We ran r²SCAN+rVV10 on Tl2Cu2GeSe4 (Fmm2) and found that its average volume per atom is 23.3 Å³/atom.

When MgRhZn2 (Fm-3m) is calculated with DFT-r2SCAN, the average volume per atom is 14.4 Å³/atom.

When Ta11MoSi24 (C2) is calculated with DFT-r2SCAN, the average volume per atom is 14.3 Å³/atom.

We ran DFT-r2SCAN on ZnInGeAs3 (Cm) and found that its average volume per atom is 24.5 Å³/atom.

When BaCuSi2O6 (I4/mmm) is calculated with DFT-r2SCAN, the average volume per atom is 13.9 Å³/atom. Measurements on BaCuSi2O6 (I41/acd) find a volume of 14.07 Å³/atom (293 K, diffraction).

We ran DFT-r2SCAN on Ti3Nb13 (Amm2) and found that its average volume per atom is 17.9 Å³/atom.

When Sc2Ti2O7 (C2/m) is calculated with DFT-r2SCAN, the average volume per atom is 12.3 Å³/atom.

When Mg3AlMo4N8 (P63/mmc) is calculated with DFT-r2SCAN, the average volume per atom is 9.5 Å³/atom.

When Ag4Ta7NbF48 (P1) is calculated with r²SCAN+D4, the average volume per atom is 14.4 Å³/atom.

When TcAl6 (Cmcm) is calculated with DFT (LDA), the average volume per atom is 15.6 Å³/atom.

When Ir2B3 (P63/mmc) is calculated with DFT-r2SCAN, the average volume per atom is 10.2 Å³/atom.

When Ag2MgIn2S5 (C2221) is calculated with DFT-r2SCAN, the average volume per atom is 24.1 Å³/atom.